{"formula": "ordered SnS₀.₂₅Te₀.₇₅", "sg": "Pm", "xc": "SevenNet-l3i5 (machine-learned potential)", "shear modulus (VRH average) [GPa]": 13.58, "polycrystalline Young's modulus (Hill) [GPa]": 35.35, "Poisson's ratio (Voigt–Reuss–Hill average)": 0.301, "vL (polycrystal) [km s⁻¹]": 2.851, "vt (polycrystal) [km s⁻¹]": 1.520, "Debye temperature ΘD from the average sound velocity [K]": 160.2}
{"formula": "GaAlNP", "sg": "P3m1", "case": "(0001)-plane biaxial strain: -0.8%", "xc": "PBE+D3(BJ)", "V/N [Å^3/atom]": 15.1}
{"formula": "Al₄As₂NSb", "sg": "Pm", "xc": "PET-OMat-S (machine-learned potential)", "heat of formation [eV per atom]": -0.39}
{"formula": "Ga₅AlN₆", "sg": "Cm", "xc": "SevenNet-l3i5 (machine-learned potential)", "V/N [Å^3/atom]": 11.5}
{"formula": "Pb (metallic lead)", "sg": "Im3̄m", "xc": "PBE", "V/N [Å^3/atom]": 31.8, "experiment": "Pb (Fm-3m): volume 30.32 Å³/atom (diffraction)"}
{"formula": "ordered Si₀.₅Ge₀.₅O₂", "sg": "Cmmm", "xc": "TPSS", "V/N [Å^3/atom]": 8.8}
{"formula": "TiSi₃C₃Sn", "sg": "P3m1", "xc": "PBEsol", "density of electronic states g(E) within roughly 0.2 eV on either side of the Fermi level [states/eV per atom]": 0.364, "spin polarization near the Fermi level [%]": 33.88, "maximum site-projected spin moment [μ_B]": 0.334}
{"formula": "GaAl₂BN₄", "sg": "P3m1", "case": "P = 6 GPa", "xc": "HSE06@PBE", "calculated direct band gap [eV]": 5.052}
{"formula": "ZnGeN₂ (zinc germanium nitride)", "sg": "P2₁/c", "case": "under uniaxial strain of -1% in the [100] direction", "xc": "LDA", "harmonic average of the effective mass of holes over crystal directions [m_e]": 1.349, "ΔE vs. the undeformed cell [meV/atom]": 0.723, "uniaxial stress σ (positive in tension) [GPa]": -1.990}
{"formula": "MgTaInC", "sg": "P6̄m2", "xc": "r2SCAN", "V/N [Å^3/atom]": 16.4}
{"formula": "Ni₃Ag₂Cu₃Pd₄", "sg": "P3m1", "xc": "MACE-MPA-0 (machine-learned potential)", "heat of formation [eV per atom]": 0.06}
{"formula": "SnSi₅C₆", "sg": "Pm", "xc": "PBE", "heat of formation [eV per atom]": -0.02}
{"formula": "CuPb₂Sn₂", "sg": "Ccc2", "xc": "PBEsol+D3(BJ)", "density of electronic states g(E) within roughly 0.2 eV on either side of the Fermi level [states/eV per atom]": 0.523}
{"formula": "Cd₃CTe", "sg": "Pmmm", "case": "P = 4 GPa", "xc": "PET-OMAD-S (machine-learned potential)", "V/N [Å^3/atom]": 20.8}
{"formula": "ordered Ta₀.₂Nb₀.₈As", "sg": "C2/m", "xc": "PBEsol", "density of electronic states g(E) within roughly 0.2 eV on either side of the Fermi level [states/eV per atom]": 0.585}
{"formula": "BiRuFe₂O₆", "sg": "R3", "xc": "PBE", "remark": "not the ground state", "density of electronic states g(E) within roughly 0.2 eV on either side of the Fermi level [states/eV per atom]": 0.793, "spin polarization near the Fermi level [%]": 4.37, "maximum site-projected spin moment [μ_B]": 3.860}